Compound; Space group; Case; observed; Theory; Calculated electronic band gap [eV]
Ge2 S1 Se1; P21/m; -; Ge2 S1 Se1 (alloy, Pnma): band gap 1.38 eV (polarised absorption and photoreflectance); HSE06@PBE; 1.61
In3AlGa2P3As3; Cm; -; -; r2SCAN+D3(BJ); 0.69
Al2 Ga4 Ge1 Li4 Sn1; Cm; -; -; PBEsol; 0.00
Hf2SnGeO8; Immm; -; -; PBE; 2.23
Hf1 Li2 Mo1 O6; C2; -; -; PBEsol; 2.63
CdHgZr2P3Cl3; Cm; -; -; PBE+D3(BJ); 0.46
Co1 In2 Na3 O6; C2/m; (010) surface plane, film thickness 9.4 Å; -; r²SCAN; 1.13
H2 Li2 O5 Se1; P21; -; -; B3LYP; 6.39
Cd1 O1; F-43m; (110) surface plane, film thickness 9.0 Å; bulk Cd1 O1 (Fm-3m): band gap 0.8 eV; PBE+D3; 0.64
BP; P63/mmc; -; BP (zinc blende, F-43m): band gap 2.0 eV; HSE06; 0.44
TbN; Fm-3m; -; -; PBE; 0.00
ZnSnO3; C2/m; -; ZnSnO3 (phase not stated): band gap 3.5 eV (1e+20 carriers per cm³); HSE06@PBE; 3.22
Cd1 O7 Si2 Sn1; C2; -; -; HSE03; 4.02
Al2PAs; R3m; (11-20) surface, 11.9 Å film; -; LDA; 1.05
Nb4 Ru5 Ta1; C2/m; (100) surface plane, film thickness 19.9 Å; -; r²SCAN; 0.00
Cd2 Te3 Zn1; P3m1; -; -; HSE06@PBE; 1.27